Ba(ClO4)2 (Fddd): theory against experiment

Volume
- calculated, r²SCAN+rVV10: 13.55 Å³/atom
- calculated, r²SCAN: 13.94 Å³/atom
- measured: 13.84 Å³/atom (298 K, diffraction)